At the DFT-PBEsol level, Ba7TiO2(O2)7 (space group Cm) shows a ΔH_f of -2.03 eV per atom.
According to r2SCAN+rVV10, wurtzstannite CZTS has a ΔH_f of -0.57 eV per atom. In the lab, Cu2ZnSnS4 (I-4) shows a formation enthalpy of -467.6 kJ/mol.
At the DFT-r2SCAN level, Cd2SiS4 (space group I-4) shows a ΔH_f of -0.78 eV per atom.
At the DFT-r2SCAN level, BaSiP2O8 (space group C2/m, No. 12) shows a ΔH_f of -2.83 eV per atom.
According to DFT-r2SCAN, ScW7Mo24 (space group Fm-3m) has a ΔH_f of 0.00 eV per atom.
At the DFT-r2SCAN level, Ga3O7As (space group R3m, No. 160) shows a ΔH_f of -1.83 eV per atom.
At the r2SCAN+rVV10 level, beta-hafnium nitride bromide shows a ΔH_f of -1.95 eV per atom.
According to DFT-r2SCAN, Li3LaSb2 (lithium lanthanum antimonide) (space group P-3m1, No. 164) has a ΔH_f of -1.03 eV per atom.
At the DFT-r2SCAN level, BaHg12Cd11O24 (barium mercury cadmium oxide) (space group C2/m, No. 12) shows a ΔH_f of -0.92 eV per atom.
According to DFT-r2SCAN, cubic double perovskite barium holmium tantalate has a ΔH_f of -3.50 eV per atom.
At the DFT-r2SCAN level, V32C15O (space group C2, No. 5) (spin-unpolarized) shows a ΔH_f of -0.62 eV per atom.
According to r2SCAN+rVV10, La2Ti2O7 (lanthanum dititanate) (space group Cmc21, No. 36) has a ΔH_f of -3.69 eV per atom.